Simulation summary

At the rev-vdW-DF2 level, magnesium cadmium zinc oxide (Mg₂CdZnO₄) (#121) shows a calculated smallest direct gap of 1.398 eV.
At the SCAN+rVV10 level, RbY2TlS4 (P-6m2) (on the lattice of RbY2TlSe4) shows a calculated smallest direct gap of 2.977 eV.
According to optB86b-vdW, tungstenite (tungsten disulfide) (#194) has a calculated smallest direct gap of 1.810 eV. As measured, WS2 (P63/mmc) has a smallest direct gap of 1.98 eV (300 K, A exciton transition energy, exciton binding not added).
At the HSE level, niobium gallium fluoride (NbGaF₆) (#149) (under biaxial strain of +1.6% in the (0001) plane) shows a calculated smallest direct gap of 4.319 eV.
At the GW (G₀W₀@r2SCAN) level, ReO3-type calcium hexafluorozirconate shows a calculated smallest direct gap of 11.16 eV.
At the HSE12s level, indium gallium scandium antimonide (InGa₅ScSb₇) (#160) (lattice fixed to that of InGa₅AlSb₇) shows a calculated smallest direct gap of 0.782 eV.
According to HSE, cubic perovskite potassium tantalate (sheared by +1.2% between the [001] and [110] axes) has a calculated smallest direct gap of 4.182 eV, an energy relative to the unstrained cell of 0.623 meV/atom and a shear stress of 1.314 GPa. In the lab, unstrained KTaO3 (Pm-3m) shows a smallest direct gap of 4.15 eV (295 K, spectroscopic ellipsometry).
According to HISS, orpiment (arsenic trisulfide) has a calculated smallest direct gap of 3.335 eV. Measurements on As2S3 (phase not stated) find a smallest direct gap of 2.9 eV (single crystal, 10 K, strong direct-transition edge, optical absorption).
At the B3PW91 level, magnesium lead mercury sulfide (Mg₃Pb₂HgS₆) (#156) shows a calculated smallest direct gap of 2.652 eV.
At the DD-r2SCANH+SOC level, Ca2LaTaO6 (C2/m) (+1.12% shear strain between [100] and [010]) shows a calculated smallest direct gap of 6.155 eV.
According to HSE12s, Ge₂HfO₈Zr (#82) has a calculated smallest direct gap of 6.482 eV.
According to HSE, Al₄AsP₃ (#160) (under biaxial strain of -1.5% in the (0001) plane) has a calculated smallest direct gap of 2.966 eV.
At the HSE level, strontium palladium oxide (SrPdO₃) (#12) (lattice fixed to that of BaPdO₃) shows a calculated smallest direct gap of 3.374 eV.
At the GGA-PBEsol level, K4NiP2S8 (P-1) shows a calculated smallest direct gap of 1.203 eV.
According to N12-SX, BiSb₂ScTe₆ (#160) has a calculated smallest direct gap of 0.838 eV.
According to HSE, NaAsSe2 (R-3m) has a calculated smallest direct gap of 1.869 eV. Experiment gives NaAsSe2 (gamma, monoclinic Pc) a band gap of 1.87 eV (powder, 300 K, diffuse reflectance).
At the DD-r2SCANH level, cinnabar (mercury sulfide) (#154) (under uniaxial strain of +0.75% in the [0001] direction) shows a calculated smallest direct gap of 2.396 eV. Measurements on unstrained HgS (P3221) find a band gap of 2.0 eV.
At the GGA-PBEsol level, magnesium metasilicate post-perovskite (under uniaxial strain of +2% in the [010] direction) shows a calculated smallest direct gap of 4.749 eV. As measured, unstrained MgSiO3 (enstatite, Pbca) has a band gap of 8.8 eV (300 K, normal-incidence specular reflectance).
According to HSE, CdCu₂S₂Se₂Ti (#42) has a calculated smallest direct gap of 1.736 eV.
According to HISS+SOC, Cd₃GaIn₂P₃Se₃ (#8) (at 3 GPa) has a calculated smallest direct gap of 2.021 eV.
According to HSE03+SOC, AgAsLi₂S₄ (#121) (under biaxial strain of +4.5% in the (100) plane) has a calculated smallest direct gap of 2.487 eV.
According to evGW@r2SCAN, cadmium tin zinc telluride (CdSnZn₂Te₄) (#82) (+1.5% strain along the [001] axis, no transverse cell relaxation) has a calculated smallest direct gap of 2.067 eV.
According to DD-r2SCANH, Mg3BN3 (P4/mmm) (+2.4% uniaxial strain along [001]) has a calculated smallest direct gap of 2.408 eV.
At the HSE level, GePb₃S₄ (#38) shows a calculated smallest direct gap of 1.593 eV.